DFT results

At the r2SCAN+D3(BJ) level, C2H7ClN4O5 (space group P2_1/c, monoclinic) (at 2 GPa) shows a V/N of 8.5 Å^3/atom. According to DFT (PBEsol), SrCu2GeO4 (space group I-42m, tetragonal) has a V/N of 12.4 Å^3/atom. At the DFT (PBEsol) level, Hf5Ir (space group C2/m, monoclinic) (lattice fixed to that of Ta5Ir) shows a DOS near EF (about ±0.2 eV) of 1.159 states/eV per atom, a shear modulus (VRH average) of 54.70 GPa, an isotropic Young's modulus in the Voigt–Reuss–Hill (VRH) scheme of 151.7 GPa, a Poisson's ratio νH in the Hill approximation of 0.387, an aggregate compressional wave velocity VP of 4.083 km s⁻¹ and a polycrystalline transverse sound velocity of 1.756 km s⁻¹. According to PET-MAD-S 1.6+D3(BJ) (machine-learned potential), GeBi6Te10 (space group R-3m, rhombohedral) has an E_form of -0.26 eV per atom. Measurements on it find a formation enthalpy of -312.8 kJ/mol (powder, 298 K, EMF of concentration cells). According to HISS, Ba4Ni (space group Pm-3m, cubic) has a lowest optical-branch frequency at the BZ center (negative for an imaginary mode) of 49.46 cm-1. At the DFT (PBEsol) level, orthorhombic tridymite (SiO2) (space group C222_1, orthorhombic) (under uniaxial strain of -2% in the [100] direction) shows a unit cell dimension a of 4.902 angstrom, a lattice parameter b of 8.882 angstrom, a unit cell dimension c of 8.247 angstrom, a mass density of 2.223 g/cm³, an average nearest-neighbor distance of 1.615 angstrom and a minimum first-shell distance around Si of 1.610 angstrom. In the lab, SiO2 (C2221) shows a = 5.034, b = 8.755, c = 8.212 Å (diffraction, on the paper's own axes). In the lab, unstrained SiO2 (α-tridymite, C2221) shows a density of 2.26 g/cm³. At the DFT (PBEsol) level, ordered V3Al0.5Ga0.5 (space group P-4m2, tetragonal) (-1.5% biaxial strain parallel to (001), zero out-of-plane strain) shows a magnetization M of 0.08 μ_B/atom. According to PET-OMAD-S+D3(BJ) (machine-learned potential), CF4 phase II (at 1.5 GPa) has a V/N of 11.7 Å^3/atom. In experiments on CF4 (C2/c) at ambient pressure, the volume is 13.28 Å³/atom (diffraction). At the DFT (PBEsol) level, ordered AlP0.125As0.375Sb0.5 (space group C2, monoclinic) (under uniaxial strain of +0.75% in the [010] direction) shows a hole effective mass (harmonic mean over directions) of 0.216 m_e. According to DFT (r2SCAN), CaBSbO5 (space group P3_121, trigonal) has a CBM effective mass of 0.52 m_e. At the hybrid DFT (HSE06) level, Na3Mn2BiO6 (space group C2/m, monoclinic) (at 15 GPa) shows a unit cell dimension a of 5.545 angstrom, a lattice parameter b of 9.099 angstrom, a unit cell dimension c of 5.542 angstrom, a mass density of 6.176 g/cm³, an average nearest-neighbor distance of 2.018 angstrom and a minimum first-shell distance around Na of 2.159 angstrom. At the SCAN+rVV10 level, Li2CdGeS3Se (space group Cm, monoclinic) shows a CBM effective mass of 0.24 m_e. At the DFT (PBEsol) level, ordered Ba0.5Sr0.5Al2O4 (space group P-31m, trigonal) shows an E_form of -3.13 eV per atom. At the DFT (LDA) level, CrSeBr (space group C2/m, monoclinic) (spin-parallel state) shows a highest spin moment of any atom of 2.894 μB. According to PET-OMat-S (machine-learned potential), LaPd4Ag (space group F-43m, cubic) has an aggregate compressional wave velocity VP of 4.025 km s⁻¹, a polycrystalline transverse sound velocity of 1.944 km s⁻¹ and a θD^el of 244.7 K. According to vdW-DF2, Ru2NiAl3 (space group P4/mmm, tetragonal) (+1.6% [001] uniaxial strain, lateral dimensions fixed) has a computed energy gap of 0.00 eV. According to B3LYP, Cd3SbCl3 (space group Pm, monoclinic) has a computed Eg^dir of 1.748 eV. According to DFT (PBEsol), D03 Ni3Sn has a V/N of 12.5 Å^3/atom. Measurements on it find a volume of 13.37 Å³/atom (diffraction). At the DFT (PBEsol) level, MnCo2Ni8 (space group C2/m, monoclinic) shows a DOS near EF (about ±0.4 eV) of 1.271 states/eV per atom, a spin polarisation near the Fermi level of -43.13 % and a highest spin moment of any atom of 3.059 μB. According to hybrid DFT (HSE06), Ga2Al2B3As7 (space group R3m, rhombohedral) ((0001) plane strained biaxially by +1.5%) has a computed Eg^dir of 0.859 eV, an energy difference ΔE with respect to the unstrained lattice of 5.046 meV per atom and an average of the two in-plane principal stresses (tension taken as positive) of 2.849 GPa. According to DFT (PBEsol), Nb5W2 (space group R-3m) (on the lattice of V5W2) has a bulk modulus of 461 GPa. At the DFT (PBEsol) level, Ti3Co3RuAl (space group C222_1, orthorhombic) ([100]–[010] shear strain: +4.5%) shows a DOS near EF (about ±0.4 eV) of 0.792 states/eV per atom, a spin polarisation near the Fermi level of 19.48 %, a highest spin moment of any atom of 0.689 μB, an energy difference ΔE with respect to the unstrained lattice of 7.644 meV per atom and a shear component of the stress tensor of 4.235 GPa. According to PET-OMAD-S (machine-learned potential), InWN3 (space group Pmc2_1, orthorhombic) ((001) plane strained biaxially by +3%) has a V/N of 12.8 Å^3/atom. At the DFT (r2SCAN) level, InVO4 (space group Cmcm) (+3% biaxial strain in the (001) plane) (remark: doubtful) shows a hole effective mass (harmonic mean over directions) of 2.008 m_e. At the MACE-MPA-0 (machine-learned potential) level, K2BaIrO4 (space group I-4m2, tetragonal) ((001) plane strained biaxially by -1%) shows an energy difference ΔE with respect to the unstrained lattice of 1.682 meV per atom and an average of the two in-plane principal stresses (tension taken as positive) of -1.521 GPa. At the DFT (PBEsol) level, ordered Ga0.5In0.5P0.625As0.375 (space group Pmm2, orthorhombic) shows a V/N of 23.6 Å^3/atom. At the DFT (PBEsol) level, WCoNi2 (space group I4/mmm, tetragonal) shows a C33 of 414.5 GPa, a C44 of 164.8 GPa, a Poisson's ratio νH in the Hill approximation of 0.310, an aggregate compressional wave velocity VP of 5.868 km s⁻¹, a polycrystalline transverse sound velocity of 3.078 km s⁻¹ and a θD^el of 455.5 K. According to BLYP, BaNiGe2 (space group R-3m, rhombohedral) has a V/N of 23.9 Å^3/atom. According to hybrid DFT (HSE06), Sr2Bi2O7 (space group C2/m, monoclinic) (lattice fixed to that of Sr2V2O7) has a CBM effective mass of 0.45 m_e. According to WC, eta-AuSn4 (space group Ccce, orthorhombic) (under uniaxial strain of +3% in the [010] direction) has a DOS near EF (about ±0.2 eV) of 0.460 states/eV per atom. At the DFT (PBEsol) level, KAsHf2O6 (space group Amm2, orthorhombic) shows a CBM effective mass of 1.15 m_e. According to DFT (PBEsol), MgPd5Sn (space group P4/mmm, tetragonal) has a reflectance at 589 nm of 62.20 %, an index of refraction at 589 nm of 2.796, a 589 nm extinction coefficient of 3.896, an index of refraction at 193 nm of 1.120, a 193 nm extinction coefficient of 1.528 and a lowest optical-branch frequency at the BZ center (negative for an imaginary mode) of 90.23 cm-1.